First-principles data

Compound	Symmetry	System	Theory	Remark	Calculated largest energy gap near the Fermi level [eV]	Calculated E<sub>gap</sub> (HOMO-LUMO) [eV]	lab value
MgZnO2	Amm2	neutral O vacancy (site 6 of 6), 24-atom cell	HSE06@PBE	-	2.291	2.291	MgZnO2 (alloy, P63mc): band gap = 4.5 eV (film)
ordered MoS<sub>1.75</sub>Se<sub>0.25</sub>	P3m1, #156	arsenic substitutional on sulfur (As<sub>S</sub>) (site 3 of 7), 4.76% As doping	DFT-LDA	-	0.398	0.000	-
Al2PAs	P-4m2	S substituting for As, 1 in 8	DFT-LDA	-	1.022	0.000	-
ordered Cd<sub>0.5</sub>Zn<sub>0.5</sub>Te	P-4m2, #115	-	PBEsol0	-	2.371	2.371	-
titanium tin oxide TiSn<sub>3</sub>O<sub>8</sub>	Cmmm, #65	neutral vacancy on the tin sublattice (V<sub>Sn</sub>) (site 2 of 2), 24-atom host supercell	B3LYP	-	2.423	0.000	-
Bi4S3Te3	P-1	neutral Bi interstitial, 30-atom cell	r²SCAN+D3(BJ)-ATM	-	0.316	0.000	undoped Bi2Te1.5S1.5 (alloy, R-3m): band gap = 0.2 eV (ARPES at 10-80 K)
ordered W<sub>0.25</sub>Mo<sub>0.75</sub>Se<sub>2</sub>	Pmm2, #25	neutral vacancy on the selenium sublattice (V<sub>Se</sub>) (site 1 of 4), 24-atom host supercell	HSE	-	0.645	0.645	-
CeZrO2S2	R3m	neutral Ce vacancy, 24-atom cell	PBE0	-	2.509	2.509	-
La<sub>4</sub>Ti<sub>5</sub>Te<sub>3</sub>O<sub>24</sub>	P1, #1	neutral vacancy on the titanium sublattice (V<sub>Ti</sub>) (site 1 of 5), 36-atom host supercell	r²SCAN	-	1.550	0.030	-
CoSbS	P213	P substituting for S, 1 in 16	GGA-PBE	-	0.432	0.000	undoped CoSbS (Pbca): band gap = 0.62 eV (single crystal, 10 K, absorption edge in optical conductivity)
potassium palladium oxide KPd<sub>2</sub>O<sub>3</sub>	R-3m, #166	neutral vacancy on the potassium sublattice (V<sub>K</sub>), 24-atom host supercell	GGA-PBE	doubtful: the moment doesn't fit the electron count, so bands are partly filled on this k-mesh	0.615	0.000	-
spinel CuAl<sub>5</sub>S<sub>8</sub>	-	neutral sulfur-on-aluminum antisite defect (S<sub>Al</sub>) (6-fold site), 28-atom host supercell	PBE+D3	-	0.617	0.000	-
ordered WS<sub>0.25</sub>Se<sub>1.75</sub>	P3m1, #156	-	PBE0@PBE	-	1.951	1.951	-
strontium titanate	P4/mmm, #123	ε<sub>biaxial</sub> = +1%, strain plane (001)	HSE03	-	2.924	2.924	unstrained SrTiO3 (cubic perovskite): band gap = 3.3 eV (stated as direct at zone centre)
Li<sub>6</sub>MgCl<sub>8</sub> Suzuki phase	-	-	HSE03	-	7.323	7.323	-
HfSSe	P3m1	neutral Hf vacancy (site 1 of 4), 36-atom cell	PBE0@PBE	-	1.607	1.607	-